Computed values

Compound & Symmetry & System & Functional & Result & experimental value \\
\hline
CrTeO3F & P21/c & - & PBE+U & unit-cell parameter a 5.083 Å; b-axis lattice constant 5.207 Å; lattice parameter c 12.82 Å; lattice angle β of the conventional cell 106.0 ° & a = 5.028, b = 5.073 Å (powder X-ray diffraction, on the paper's own axes) \\
C₃GeSi₄ & P3m1, no. 156 & - & GFN1-xTB (tight binding) & N(E) within ~0.2 eV of EF 0.207 states/eV per atom & - \\
Sr2PdO3 & Immm & -1.5% biaxial strain in the (100) plane & r2SCAN meta-GGA & ΔE vs. the undeformed cell 7.180 meV per atom; mean biaxial stress (tension positive) -4.961 GPa & - \\
CoMgO₄Pt₂ & P2/m, no. 10 & - & MACE-MPA-0 (machine-learned potential) & atomic volume 11.1 Å³ per atom & - \\